First-principles data

crystal & symmetry & theory & remark & volume [Å³/atom] & lab value \\
\hline
monoclinic ordered Zn0.5Mg0.25Cd0.25S0.75Se0.25 & Pm, monoclinic & PBEsol & - & 22 & - \\
Sr3CaAg8Al8 & I4mm & PET-MAD-S 1.6 (machine-learned potential) & - & 22 & - \\
Ca5Mg & P-6m2 & r2SCAN & - & 40 & - \\
rhombohedral CsRb2Ag3AsP & R3m, rhombohedral & LDA & - & 27 & - \\
orthorhombic Nb3V3C4 & Amm2, orthorhombic & r2SCAN-L & - & 11 & - \\
monoclinic CaYLi2Pb2 & C2/m, monoclinic & PBEsol & - & 24 & - \\
monoclinic ordered Y2HfAs0.5P2.5 & C2/m, monoclinic & BEEF-vdW & - & 21 & - \\
rhombohedral Co3Cu4 & R3, rhombohedral & PBEsol & - & 11 & - \\
vacancy-ordered double perovskite Cs2TeCl6 & - & PET-MAD-S 1.6 (machine-learned potential) & - & 33 & volume = 31.69 Å³/atom (diffraction) \\
tetragonal MnNbO4 & I-4m2, tetragonal & PBEsol & - & 12 & - \\
orthorhombic Ba3In2Ge2 & Immm, orthorhombic & PET-MAD-S 1.6 (machine-learned potential) & - & 34 & - \\
orthorhombic ordered Zr0.5Ti0.5Si2 & Pmma, orthorhombic & PBEsol & - & 15 & - \\
monoclinic Ta2NbVS10 & Pm, monoclinic & PET-MAD-S 1.6+D3(BJ) (machine-learned potential) & - & 27 & - \\
rhombohedral Nb2W2O11 & R-3m, rhombohedral & PET-OMat-S+D3(BJ) (machine-learned potential) & - & 16 & - \\
BaSrCaTaO6 & Cm & SevenNet-0 (machine-learned potential) & - & 15 & - \\
rhombohedral Sr2BiSbO6 & R3, rhombohedral & PBEsol+D3(BJ) & - & 15 & - \\
monoclinic Cu2HgSiSeSTe2 & Cm, monoclinic & PBEsol & - & 24 & - \\
monoclinic Nb3CoSb & P2_1/m, monoclinic & PBEsol & - & 17 & - \\
tetragonal ordered Cd0.6Zn0.4Se0.2Te0.8 & I-4m2, tetragonal & PBEsol & - & 30 & - \\
monoclinic Mg4TeSeCl4 & C2/m, monoclinic & rev-vdW-DF2 & - & 23 & - \\
monoclinic Ag2GaAl6 & C2/m, monoclinic & PET-MAD-S 1.6 (machine-learned potential) & doubtful & 16 & - \\
triclinic CsTiSeS2 & P-1, triclinic & r2SCAN & - & 32 & - \\
triclinic Ta2RhNi8 & P-1, triclinic & r2SCAN & - & 12 & - \\
TaW2Mo & P4mm & EAM (force field) & - & 16 & - \\
MgPdAu6 & I4/mmm & PET-OMAD-S (machine-learned potential) & - & 17 & - \\
triclinic ordered SbTeSe0.25S0.75 & P1, triclinic & PET-OMAD-S+D3(BJ) (machine-learned potential) & - & 26 & - \\
trigonal Ta2Nb2CN3 & P-3m1, trigonal & r2SCAN & - & 11 & - \\
monoclinic CaLa2BSn & C2/m, monoclinic & PBEsol & - & 28 & - \\
La6IrSn2 & P-62m & PBEsol & - & 30 & - \\
monoclinic ordered Bi3Te3.5S0.5 & Cm, monoclinic & rev-vdW-DF2 & - & 34 & - \\
hexagonal Ti4NiGaN2 & P-6m2, hexagonal & PBEsol & - & 12 & - \\
hexagonal Ni3Pt & P6_3/mmc, hexagonal & HSE12s & doubtful: the cell isn't fully relaxed & 13 & - \\